DFT results

| Compound | Space group | Case | expt. | Theory | Remark | Result |
|---|---|---|---|---|---|---|
| Mg2Na4SeS3 | #42 | - | - | GGA-PBEsol | without LO-TO splitting | highest phonon wavenumber at q = 0 (without LO–TO splitting) 327 cm-1 |
| Al8Mn4Y | #139 | - | a = 8.86, c = 5.12 Å (tetragonal I4/mmm, powder XRD) | GGA-PBE | - | lattice constant a 8.833 Å; lattice parameter c 5.031 Å |
| InCo2ZrSc | #65 | at 2.5 GPa | - | LDA | - | lattice constant a 9.629 Å; b 9.901 Å; lattice parameter c 3.266 Å; ρ 7.868 g/cc; average distance from each atom to its closest neighbor 2.532 Å; minimum distance from Co to its nearest neighbors 2.335 Å |
| Al2YLaS6 | #155 | +2.4% biaxial strain in the (0001) plane, other dimensions held | - | CHGNet 0.3.0 (machine-learned potential) | - | strain energy Es 12.35 meV per atom; direction-averaged in-plane stress σip (positive for tension) 4.072 GPa |
| CuW | #129 | - | - | r²SCAN | - | frequency of the lowest Γ-point optical mode (negative values denote imaginary frequencies) 81.48 cm-1 |
| delafossite RhCuO2 | #166 | - | band gap 1.9 eV (3-layer polytype, powder, absorption edge in diffuse reflectance) | GW (G0W0@PBE) | - | calculated bandgap 1.47 eV |
| bismuth scandate | #161 | -1% biaxial strain in the (0001) plane | - | GGA-PBE | doubtful | hole effective mass (harmonic mean over directions) 2.241 m_e |
| PtVTe4 | #10 | - | - | LDA | - | magnetic moment 0.26 Bohr magnetons per atom |
| NbTaK2O6 | #99 | - | - | r²SCAN | doubtful | hole effective mass (harmonic mean over directions) 1.496 m_e |
| beta-cuprous chloride | - | - | - | GFN1-xTB (tight binding) | - | ΔE relative to the B1 phase -45.43 meV per atom |
| cuprite-type silver(I) oxide | - | - | a = 4.72 Å (cubic, 298 K), density 7.1 g/cm³ (293 to 298 K) | GGA-PBEsol | - | lattice constant a 4.708 Å; ρ 7.376 g/cc; average distance from each atom to its closest neighbor 2.039 Å |
| α-gallium(III) oxide | #167 | - | Ga2O3 (C2/m): volume 10.44 Å³/atom (273 K, diffraction) | GGA-PBE | - | cell volume per atom 10.2 Å^3/atom |
| Ga5PAs2Sb2 | #160 | at 3 GPa | - | GGA-PBEsol | doubtful | N(E) within ~0.2 eV of EF 0.030 states/eV per atom |
| Ti3GeO8 | Cmmm | +2.4% biaxial strain in the (010) plane, other dimensions held | - | rigid-ion Morse (force field) | - | strain energy Es 21.36 meV per atom; direction-averaged in-plane stress σip (positive for tension) 13.16 GPa |
| Se5S | P1 | - | - | HSE06@PBE | - | calculated minimum direct energy gap 1.970 eV |
| CoIrRuW | #47 | on the lattice of NbRuIrCo | - | GGA-PBE | - | N(E) within ~0.2 eV of EF 0.544 states/eV per atom; mean Fermi speed 4.571 10⁵ m/s; highest spin magnetic moment among all atomic sites 0.000 μB |